- Pd9Al16 (Fm-3m, no. 225): r2SCAN lowest plasma energy Ep over electric-field directions 5.89 eV, solar absorption efficiency of a flat surface 22 %, LSPR quality factor −ε′/ε″ (λ = 633 nm) 2.73, optical reflectivity at a wavelength of 633 nm 85 %, visible light transmittance of a film 10 nm thick 54 %, ΔR between polarizations at 633 nm 0 points
- LaMg2 (P63/mmc): isotropic Eliashberg theory in r²SCAN isotropic Eliashberg Tc (r2SCAN) 3.6 K [experimental value: LaMg2 (C15, Fd-3m): superconducting temperature 1.05 K]
- δ3-MoN: r2SCAN magnetic moment per atom 0.00 μB/atom
- InS (I4/mcm, no. 140): HSE06 calculated band gap 0.74 eV [experimental value: InS (Pnnm): band gap 1.9 eV (single crystal, 300 K, optical measurements)]
- BaGa2H2 (P-3m1, no. 164): HSE06 with spin-orbit coupling E_inv (HSE06, negative for inverted bands) 0.18 eV, HSE06+SOC band gap 0.00 eV, HSE06 topologically non-trivial gap 0.00 eV
- KLiBi2 (P4/mmm, no. 123): PBEsol ρ(300 K) 28.4 μΩ·cm
- ferroelectric NaNO2: r2SCAN calculated density 2.21 g/cm3, decomposition energy (negative if stable) 29 meV per atom, crystal binding energy relative to isolated atoms 3.82 eV/atom [experimental value: density 2.168 g/cm³ (body-centered orthorhombic)]
- tetragonal zircon BiVO4 (I4_1/amd, no. 141): r²SCAN, averaged at 300 K direction-averaged hole mass 0.88 m_e
- Y4Sn3 (I-43d, no. 220): a learned potential, quasi-harmonic to first order, on a structure that the potential relaxed and DFT didn't αc (300 K, MLIP) 10.0 ppm/°C
- ZnBr2O4 (I-42d): r2SCAN high-frequency dielectric constant ε∞ 3.54, lowest zone-center optical phonon frequency 49 1/cm, ω_max(Γ) with LO–TO splitting 750 1/cm
- AgBiHgS3 (Cc): r²SCAN+rVV10 calculated density 7.38 g/cm3, decomposition energy (negative if stable) 23 meV per atom, crystal binding energy relative to isolated atoms 2.90 eV/atom
- SrSn2Bi2 (R-3m): r2SCAN width of the photon-energy range with indefinite permittivity 0.00 eV, CIELAB chroma 4, CIELAB L* 81, a* (+ red, − green) -1, b* -4, solar absorption efficiency of a flat surface 44 %
- NaLi3I4 (Pca2_1, no. 29): r²SCAN, for one domain at 0 K magnitude of the longitudinal piezoelectric coefficient d33 along c 38.6 pC/N
- Li2GeO3 (Cc, no. 9): r2SCAN static dielectric constant κ 6.8 [experimental value: Li2GeO3 (Cmc21): static permittivity 6.36 (powder, Hakki-Coleman microwave resonator)]
- rhombohedral double perovskite Ba2BiTaO6: an optimally tuned hybrid with spin-orbit coupling calculated band gap 3.36 eV [experimental value: Ba2BiTaO6 (R-3): band gap 3.2 eV (film, 40 nm, optical absorption)]
- NaSc4Se5 (R3m, no. 160): r²SCAN+rVV10, from the optical spectrum Drude plasma frequency 2.89 eV